Calculated properties

At the optB88-vdW level, rutile-type FeF2 shows a spin moment of Fe of 3.30 μB. In experiments on FeF2 (P42/mnm), the ordered moment is 3.93 μB (rutile, single crystal, for Fe, high-energy nonresonant magnetic x-ray diffraction). At the r2SCANh level, AlH3 (space group R-3c) shows a calculated least direct gap of 3.80 eV. In experiments on AlH3 (R-3c), the optical gap is 3.72 eV (powder, UV-vis diffuse reflectance absorption edge). At the revPBE level, matlockite-type SrClF (space group P4/nmm) shows a lattice constant a of 4.228 Å and a lattice constant c of 7.178 Å. In the lab, it shows a = 4.126, c = 6.958 Å. At the rVV10 level, half-Heusler TiNiSn shows a longitudinal speed of sound of 5.48 km/s, a transverse speed of sound of 3.05 km/s and a Debye temperature of 388 K. Measurements on it find a Debye temperature of 417 K (calorimetric, low-temperature specific heat). According to revPBE, Na2In2GeS6 (space group Cc) has a volume of 28 Å³/atom. When it is measured, the volume is 25.07 Å³/atom (293 K, diffraction). At the r2SCAN level, orthorhombic PdS2 shows a volume of 20 Å³/atom. As measured, it has a volume of 18.99 Å³/atom (diffraction). At the optB88-vdW level, Ti3AlC2 (space group P6_3/mmc) shows a formation energy of -0.9 eV/atom. According to r2SCAN, InP has a calculated band gap of 1.0 eV. Measurements on it find a band gap of 1.34 eV (zinc blende, 300 K). According to TASK, Li2In2SiSe6 (space group Cc) (on the r2SCAN+rVV10 structure) has a calculated least direct gap of 2.79 eV. As measured, Li2In2SiSe6 (Cc) has a band gap of 2.54 eV (powder). At the PBE+U level, cubic KCoF3 shows a spin moment of Co of 2.60 μB. As measured, it has an ordered moment of 3.33 μB (powder, for Co, neutron diffraction). According to PBE0, chalcopyrite CuInS2 has a calculated least direct gap of 1.94 eV. In the lab, it shows a band gap of 1.5 eV (chalcopyrite, 298 K). According to HSE06, K2S (space group Fm-3m) has a formation energy of -1.1 eV/atom. As measured, it has a formation enthalpy of -91 kcal/mol (298 K). At the PBEsol level, alpha-ZnMoO4 shows an electronic permittivity of 3.81. According to G0W0 from r2SCAN, plus r2SCAN's shift by spin-orbit coupling, RbInS2 (space group C2/c) (on the r2SCAN+rVV10 structure) has a calculated band gap of 3.9 eV. According to r2SCAN+D3, BaIrO3 (space group Pm-3m) has a formation energy of -1.7 eV/atom. According to HSE06, KZn4(BO3)3 (space group P2/c) has a calculated band gap of 4.7 eV. At the r2SCAN level, langasite-type Ca3Ga3TaSi2O14 shows an elastic constant C33 of 230 GPa, an elastic constant C44 of 33.0 GPa and an elastic constant C66 of 41.3 GPa. As measured, it has a C33 of 225.1 GPa (impedance and pulse-echo), a C44 of 41.7 GPa (296 K, at constant electric field) and a C66 of 40.6 GPa (impedance and pulse-echo). According to AM05, B2 IrAl (space group Pm-3m) has a volume of 13 Å³/atom. According to BLYP, CeCo3B2 (space group P6/mmm) has a spin moment of Ce of 0.00 μB and a spin moment of Co of 0.00 μB. According to revTPSS, Ti2CS (space group P6_3/mmc) has a volume of 12 Å³/atom. Measurements on Ti2CS (P63/mmc) find a volume of 12.49 Å³/atom (diffraction). At the rVV10 level, K2CuIn3Se6 (space group C2/c) shows a formation energy of -0.7 eV/atom. According to RPBE, Sr4V2O4(Se2O5)(SeO3)4 (space group Fdd2) (remark: it relaxed far from the starting structure) has a volume of 18 Å³/atom. In the lab, it shows a volume of 14.90 Å³/atom (296 K, diffraction). At the LDA level, LiF shows a static dielectric constant of 8. Measurements on LiF (Fm-3m) find a static permittivity of 9 (298 K). At the HSE06+D3 level, CsErZnSe3 (space group Cmcm) shows a lattice constant a of 4.052 Å, a lattice constant b of 15.514 Å and a lattice constant c of 10.705 Å. Measurements on it find a = 4.117, b = 15.816, c = 10.857 Å (153 K, diffraction, on the paper's own axes). According to PBEsol, wurtzite CdSe (space group P6_3mc) (structure from r2SCAN with the rVV10 vdW correction) (remark: on the structure from r²SCAN+rVV10, of the electrons alone, at long wavelengths) has a refractive index of 2.82 and a birefringence of 0.00881. When it is measured, the refractive index is 2.5 (300 K) and the size of the birefringence is 0.0195 (single crystal, at 2600 nm). At the SCAN level, half-Heusler MnPtSn shows a lattice constant a of 6.169 Å. In the lab, it shows a = 6.25 Å (cubic half-Heusler, 300 K, powder XRD). At the HSE06+D3 level, Pb2NbO2(SeO3)2Cl (space group P21) shows a formation energy of -1.5 eV/atom. At the PBE+D3 level, Sr(NO3)2 (space group Pa-3) shows a calculated band gap of 3.8 eV. According to PBE0, BeAlSiO4(OH) (space group P21/c) has a lattice constant a of 4.631 Å, a lattice constant b of 14.338 Å, a lattice constant c of 4.777 Å and a cell angle β of 100.28 degrees. In experiments on it, c = 4.633 Å (euclase, monoclinic, single crystal, 300 K, P21/a setting, single-crystal XRD, on the paper's own axes). According to MACE-MPA-0 (a learned potential that was trained on PBE), at its own relaxed structure and not DFT's, B2 TlCl has a volume of 30 Å³/atom. Experiment gives it a volume of 29.68 Å³/atom (diffraction). According to revPBE, cubic Laves phase TaCo2 has a volume of 13 Å³/atom. As measured, it has a volume of 12.59 Å³/atom (diffraction). At the PBE0 level, Ce3Ga3Ge2O10S3 (space group P-62c) (with r2SCAN cell and atomic positions) shows a calculated least direct gap of 3.92 eV.